Formula; Symmetry; Case; Functional; Remark; Result; observed
AlBN2; Cm; biaxial ε∥ = +1.6%, (100) plane; PBEsol; -; "longest B bond length in the first coordination shell 1.530 Å; relative change in the (100) interplanar spacing -1.334 %"; -
Ag2TaNbO6; R3; -; LDA; doubtful: it includes the strain energy of another functional's geometry; ΔHf -2.17 eV/atom; -
NbSn2S3Se3; P3m1; -4.5% biaxial strain in the (0001) plane, other dimensions held; PBE+D3(BJ); -; "avg. NN distance rNN 2.560 Å; shortest Sn–X distance (X in the first shell) 2.526 Å; longest Sn bond length in the first coordination shell 2.625 Å"; -
W3Mo2 intermetallic; C2/m; biaxial ε∥ = -0.8%, (001) plane; r²SCAN; -; mean atomic volume 15.7 Å³/atom; -
Gd4Ni3Al16; P4/mmm; -; PBE+U; -; maximum local spin moment 6.920 μB; -
GeSc2Se2Te2; R3m; +3% (0001) biaxial strain, out-of-plane dimension fixed; LDA; -; density of states within about 0.2 eV of the Fermi energy 0.233 states/eV per atom; -
CdZnSeTe; Pmm2; -; SevenNet-0 (machine-learned potential); -; mean atomic volume 29.6 Å³/atom; -
hafnium chromium nitride HfCrN2; P-6m2; same cell size and shape as HfTiN2; LAK; -; "density of states within about 0.2 eV of the Fermi energy 0.269 states/eV per atom; spin polarisation in the vicinity of the Fermi level 50.23 %; maximum local spin moment 2.762 μB"; -
CdMnS2; Cm; -; PBE; -; "direction-averaged hole mass mh (harmonic mean) 0.239 m0; maximum local spin moment 4.177 μB"; -
hafnium tungsten oxide HfWO5; I4mm; -; SevenNet-l3i5 (machine-learned potential); without LO-TO splitting; top zone-centre optical mode 975 cm⁻¹; -
SnSi3Ge4; P-4m2; +1.6% uniaxial strain along [001]; GFN1-xTB (tight binding); -; lowest q = 0 optical phonon frequency ν_opt (minus sign if imaginary) 42.21 cm⁻¹; -
Ba-122 (BaFe2As2); -; biaxial ε∥ = -1.5%, (001) plane; PBE; doubtful; mean atomic volume 19.6 Å³/atom; unstrained BaFe2As2 (I4/mmm): volume = 20.43 Å³/atom (293 K, diffraction)
scandium indium nitride Sc3In2N5; I4/mmm; -; PBE; -; electron band mass 0.31 m0; -
calcium palladium silicide CaPd2Si2; I4/mmm; at 6 GPa; LDA; -; mean atomic volume 15.9 Å³/atom; -
lithium vanadium chromium fluoride Li6V2CrF18; C2/m; -; r²SCAN; -; maximum local spin moment 2.220 μB; -
hafnium tin selenide HfSnSe4; Cmmm; -; PBEsol; -; mean atomic volume 26.3 Å³/atom; -
SmGd; P63/mmc; -; MACE-MPA-0 (machine-learned potential); -; incompressibility 40 GPa; -
tin silicide SnSi3; R3m; uniaxial [11-20] strain of +1.5%; GFN1-xTB (tight binding); without LO-TO splitting; top zone-centre optical mode 457 cm⁻¹; -
Ge5Si3; P3m1; biaxial ε∥ = -1.2%, (0001) plane; Tersoff (force field); -; mean atomic volume 21.2 Å³/atom; -
Cd2AsCl; P3m1; -1% uniaxial strain along [0001]; MACE-MPA-0 (machine-learned potential); doubtful: it relaxed to a cell whose proportions differ from the given one's by over 8%; "energy difference ΔE with respect to the unstrained lattice 0.162 meV per atom; uniaxial tensile stress (negative in compression) -0.155 GPa"; -
Ga7P4As3; R3m; -; PBE; -; direction-averaged hole mass mh (harmonic mean) 0.133 m0; -
CaF2; Fm-3m; +2% biaxial strain in the (001) plane, other dimensions held; PBE; -; low-frequency dielectric constant 9.7; unstrained CaF2 (Fm-3m): static permittivity = 6.798 (300 K, capacitance at 1 kHz)
Ga3SbAs2; P3m1; -; MACE-MPA-0 (machine-learned potential); -; "shear modulus (VRH average) 26.39 GPa; Hill-averaged Young's modulus 67.65 GPa; single-crystal elastic constant C11 92.80 GPa; single-crystal elastic constant C12 32.83 GPa; single-crystal elastic constant C13 26.82 GPa; single-crystal elastic constant C33 106.9 GPa"; -
EuCdGeSe4; Ama2; -; PBE+U; -; mean atomic volume 28.8 Å³/atom; -
titanium tantalum silicide TiTaSi2; P-6m2; biaxial ε∥ = -3.6%, (010) plane; PBEsol; -; mean atomic volume 15.1 Å³/atom; -
gaspéite (NiCO3); -; +2% strain along the [11-20] axis, no transverse cell relaxation; r²SCAN; -; total magnetic moment per atom 0.00 μB/atom; -
tin oxide Sn2O; I41/amd; -; PBE+D3(BJ); -; density of states within about 0.2 eV of the Fermi energy 0.245 states/eV per atom; -
cesium iron sulfide CsFeS2; Immm; biaxial ε∥ = +1.5%, (001) plane; PBE; -; total magnetic moment per atom 0.00 μB/atom; -
cobalt nickel silicide Co3NiSi8; C2/m; uniaxial [010] strain of -1%; r²SCAN; -; "density of states within about 0.4 eV of the Fermi energy 0.260 states/eV per atom; energy difference ΔE with respect to the unstrained lattice 0.901 meV per atom; uniaxial tensile stress (negative in compression) -2.215 GPa"; -
Zn2SeTe; P3m1; -; PBE; -; "single-crystal elastic constant C13 26.19 GPa; single-crystal elastic constant C33 95.86 GPa; single-crystal elastic constant C44 19.76 GPa; ν (Hill average) 0.290; speed of sound (longitudinal, polycrystalline) 3.878 km/s; shear sound speed (polycrystalline) 2.108 km/s"; -
scandium vanadium germanide ScVGe4; F222; -; LDA; -; density of states within about 0.2 eV of the Fermi energy 0.454 states/eV per atom; -
RhPtCo3Al10 intermetallic; Pm; biaxial ε∥ = +2.25%, (001) plane; PBEsol; -; "density of states within about 0.4 eV of the Fermi energy 0.432 states/eV per atom; energy difference ΔE with respect to the unstrained lattice 11.20 meV per atom; direction-averaged in-plane stress σip (positive for tension) 4.945 GPa"; -